Calculated properties

compound; symmetry; system; theory; remark; result; experiment
AsI3; R-3; at 1 GPa; SevenNet-0+D3(BJ) (machine-learned potential); -; mean atomic volume 35.2 Å^3/atom; AsI3 (R-3) at ambient pressure: volume 40.19 Å³/atom (diffraction)
Pd₅RuGe₃; Amm2, no. 38; -; PET-OMat-S (machine-learned potential); without LO-TO splitting; top zone-centre optical mode 263 1/cm; -
TaHf₃Si₃Ge; Pm, no. 6; -; PBEsol; doubtful: the cells may differ in a second way, such as a distortion that only some of them made, so their differences needn't come from the stated change; ΔE_f -0.73 eV atom⁻¹; -
HfC; Fm-3m; on the lattice of TaC; LDA (VWN); -; D(E) averaged from about 0.2 eV below to about 0.2 eV above E_F 0.140 states/eV per atom; -
Ti₃ReS₄Se₄; P6̄m2, no. 187; on the lattice of Mo3ReS4Se4; PBE+D3(BJ); -; net magnetic moment μ 0.04 μ_B/atom; -
ordered Sn₀.₅Ge₀.₅Se; -; isolated sheet; PBE; -; ΔE_f -0.28 eV atom⁻¹; -
SnZnSSe; R3m, no. 160; -; PBEsol; -; lowest Γ-point phonon frequency excluding acoustic modes (imaginary reported as negative) 32.80 1/cm; -
LaMn₃Si₂; P6/mmm, no. 191; no spin; LDA; -; theoretical bandgap energy 0.00 eV; -
In₂GaAlSb₄; P4̄m2, no. 115; -; PBE; -; lowest Γ-point phonon frequency excluding acoustic modes (imaginary reported as negative) 40.20 1/cm; -
tetragonal ZrO₂; -; at 7.5 GPa; PET-OMat-S+D3(BJ) (machine-learned potential); without LO-TO splitting; top zone-centre optical mode 670 1/cm; ZrO2 (tetragonal, P42/nmc) at ambient pressure: highest zone-centre phonon 648 cm⁻¹ (powder, Raman spectroscopy)
NiIrCl6; C2; -4.5% uniaxial strain along [100], other dimensions held; PBE+D3(BJ); -; "D(E) averaged from about 0.2 eV below to about 0.2 eV above E_F 0.620 states/eV per atom; spin polarization near the Fermi level 83.39 %; maximum atom-resolved spin moment 1.104 Bohr magnetons; strain-induced change in total energy 11.36 meV/atom; uniaxial stress σ (positive in tension) -3.594 GPa"; -
Sn₂Si₃C₄Ge; R3m, no. 160; +1% biaxial strain in the (0001) plane; LDA; -; "D(E) averaged from about 0.2 eV below to about 0.2 eV above E_F 0.091 states/eV per atom; strain-induced change in total energy 2.954 meV/atom; half-trace of the in-plane stress tensor (compression negative) 3.348 GPa"; -
MnAg₃; Cmmm, no. 65; -; PET-OMat-S (machine-learned potential); not the ground state; "VRH shear modulus G 31.16 GPa; aggregate Young's modulus Y (VRH) 83.46 GPa; Hill-averaged Poisson ratio 0.339; longitudinal wave velocity of the polycrystalline aggregate 3.754 km/s; transverse wave speed c_T in a polycrystalline solid 1.851 km/s; elastic Debye temperature θ_D 239.3 K"; -
RePtSb; F4̄3m, no. 216; on the lattice of MnPtSb; r²SCAN; -; net magnetic moment μ 1.28 μ_B/atom; -
TaW₃Ag; Cm, no. 8; at 2.5 GPa; r²SCAN; -; theoretical bandgap energy 0.00 eV; -
trigonal Te; P3₁21, no. 152; -; rSCAN; without LO-TO splitting; top zone-centre optical mode 141 1/cm; highest zone-centre phonon 142 cm⁻¹ (crystalline tellurium, Raman scattering)